Calculated properties

DFT-PBEsol gives TaV2SiC4 (P3m1) an atomic volume of 11.6 Å^3/atom.
PET-MAD-S 1.6 (machine-learned potential) predicts that InN (indium(III) nitride) (uniaxial strain ∥ [11-20]: -2.4%, transverse dimensions constant) (remark: without LO-TO splitting) has a maximum zone-center phonon frequency (no LO-TO splitting) of 590 1/cm. When InN (F-43m) is measured, the highest zone-centre phonon is 457 cm⁻¹ (film, Raman scattering).
PET-OMat-S (machine-learned potential) predicts that IrNiCu (I4mm) (remark: without LO-TO splitting) has a maximum zone-center phonon frequency (no LO-TO splitting) of 250 1/cm.
DFT (LDA) gives NiPtAl2 (Fm-3m) (fixed NiCuAl2 cell) a magnetic moment per atom of 0.00 Bohr magnetons per atom.
DFT-r2SCAN predicts that TaMo5Ir2 (P-4m2) has a volumetric mass density of 13.90 g/cm³, an avg. NN distance r_NN of 2.563 Å, an a-axis lattice constant of 4.985 Å, a unit-cell edge length c of 5.022 Å and an average nearest-neighbor distance at the 14-coordinate Ta site of 2.905 Å.
DFT-HSE06 gives Zr2GaSb3 (P-4m2) (remark: without LO-TO splitting) a maximum zone-center phonon frequency (no LO-TO splitting) of 205 1/cm.
WC gives SrBaTi2N4 (P4mm) a calculated band-gap energy of 0.72 eV.
r²SCAN+rVV10 gives MnZn3O4 (P-43m) a heat of formation of -1.71 eV/atom.
DFT-HSE06 gives CaRuIrAs2 (I-4m2) a calculated band-gap energy of 0.00 eV.
DFT-r2SCAN gives K2InScS4 (P-3m1) a conduction-band effective mass of 0.98 m₀.
DFT-PBEsol predicts that HgHfBr6 (R-3) has a lowest Γ-point phonon frequency excluding acoustic modes (imaginary reported as negative) of 23.99 1/cm, a relative permittivity ε_r (electronic contribution, averaged over directions) of 6.070 and a polarization-averaged long-wavelength refractive index of 2.464.
PET-OMAD-S (machine-learned potential) predicts that TaRh2Zn (Fm-3m) has an atomic volume of 14.4 Å^3/atom.